How well do first-principles methods describe CaNiVO(PO4)2 (Pnma)?

Volume
- calculated, r2SCAN+U: 11.85 Å³/atom
- experiment: 11.89 Å³/atom (diffraction)